How well do first-principles methods describe C2H2Cl4 (P212121)?

### Volume
| source | value | notes |
|---|---|---|
| experiment | 18.68 Å³/atom | 215 K, diffraction |
| r²SCAN+rVV10 | 17.41 Å³/atom | calculated |